{"compound": "rhombohedral C3 N1 Ti4", "space_group": "R-3m, #166", "system": "-1.5% biaxial strain in the (0001) plane", "method": "MACE-MPA-0 (machine-learned potential)", "cell volume per atom [Å³/atom]": 10}
{"compound": "hexagonal tin dioxide", "space_group": "P6222, #180", "method": "PET-OMat-S (machine-learned potential)", "cell volume per atom [Å³/atom]": 23, "experimental value": "SnO2 (P42/mnm): volume = 11.92 Å³/atom (diffraction)"}
{"compound": "orthorhombic Al2 La3 O9 Ti1", "space_group": "Cmmm, #65", "system": "+1.6% biaxial strain in the (001) plane", "method": "DFT (r2SCAN)", "cell volume per atom [Å³/atom]": 12}
{"compound": "TlNaBa2I6", "space_group": "P4/mmm", "method": "PET-MAD-S 1.6 (machine-learned potential)", "cell volume per atom [Å³/atom]": 59}
{"compound": "tetragonal Ag3 Ni1", "space_group": "P4/mmm, #123", "system": "-1.5% uniaxial strain along [110]", "method": "MACE-MPA-0 (machine-learned potential)", "cell volume per atom [Å³/atom]": 16}
{"compound": "rhombohedral ordered GaTe0.5S0.5", "space_group": "R-3m, #166", "method": "DFT (PBEsol)", "cell volume per atom [Å³/atom]": 21}
{"compound": "rhombohedral In1 O3 Sc1", "space_group": "R3c, #161", "system": "at 20 GPa", "method": "CHGNet 0.3.0 (machine-learned potential)", "cell volume per atom [Å³/atom]": 11}
{"compound": "VWB4", "space_group": "P-6m2", "method": "PET-OMat-S (machine-learned potential)", "cell volume per atom [Å³/atom]": 9}
{"compound": "WMoN2", "space_group": "Imm2", "method": "DFT (PBE)", "cell volume per atom [Å³/atom]": 10}
{"compound": "rhombohedral C6 Si5 Ti1", "space_group": "R3, #146", "method": "PET-OMAD-S (machine-learned potential)", "cell volume per atom [Å³/atom]": 11}
{"compound": "thortveitite (scandium disilicate)", "space_group": "C2/m, #12", "method": "DFT (PBE)", "cell volume per atom [Å³/atom]": 12, "experimental value": "volume = 11.47 Å³/atom (diffraction)"}
{"compound": "cubic Li4 Mn12 Nd6 Pd1", "space_group": "Im-3m, #229", "method": "DFT (PBE)", "cell volume per atom [Å³/atom]": 20}
{"compound": "triclinic Br4 Cd3 Cl2", "space_group": "P-1, #2", "system": "-2.4% biaxial strain in the (100) plane", "method": "MACE-MPA-0+D3(BJ) (machine-learned potential)", "cell volume per atom [Å³/atom]": 27}
{"compound": "monoclinic Au1 Bi1 Cl4", "space_group": "C2/m, #12", "method": "PET-MAD-S 1.6+D3(BJ) (machine-learned potential)", "cell volume per atom [Å³/atom]": 28}
{"compound": "rhombohedral N1 O1 Zr2", "space_group": "R-3m, #166", "method": "SevenNet-0 (machine-learned potential)", "cell volume per atom [Å³/atom]": 12}
{"compound": "rhombohedral Gd1 Na1 S1 Se1", "space_group": "R3m, #160", "system": "-1.5% biaxial strain in the (0001) plane", "method": "DFT (PBEsol)", "cell volume per atom [Å³/atom]": 24}
{"compound": "tetragonal ordered Ta0.5Nb0.5C", "space_group": "P4/mmm, #123", "system": "at 10 GPa", "method": "DFT (r2SCAN)", "cell volume per atom [Å³/atom]": 11}
{"compound": "trigonal Cu1 In2 Sn1", "space_group": "P-3m1, #164", "method": "DFT (PBE)", "cell volume per atom [Å³/atom]": 24}
{"compound": "rhombohedral ordered Cd0.5Zn0.5Te", "space_group": "R3m, #160", "method": "DFT (PBEsol)", "cell volume per atom [Å³/atom]": 31}
{"compound": "cubic perovskite lanthanum cobaltite", "system": "at 6 GPa", "method": "PET-OMat-S (machine-learned potential)", "cell volume per atom [Å³/atom]": 11, "experimental value": "LaCoO3 (Pm-3m) at ambient pressure: volume = 11.15 Å³/atom (diffraction)"}
{"compound": "corundum (alumina)", "system": "-3.6% biaxial strain in the (0001) plane", "method": "optB88-vdW", "cell volume per atom [Å³/atom]": 8, "experimental value": "unstrained Al2O3 (R-3c): volume = 8.47 Å³/atom (diffraction)"}
{"compound": "rhombohedral Al1 B1 N1 P1", "space_group": "R3m, #160", "method": "PET-OMAD-S (machine-learned potential)", "cell volume per atom [Å³/atom]": 11}
{"compound": "trigonal B1 In3 N4", "space_group": "P3m1, #156", "method": "DFT (PBEsol)", "cell volume per atom [Å³/atom]": 13}
{"compound": "tetragonal Cl2 Cs2 F4 Si1", "space_group": "I4/mmm, #139", "system": "-1% biaxial strain in the (110) plane", "method": "DFT (PBEsol)", "cell volume per atom [Å³/atom]": 22}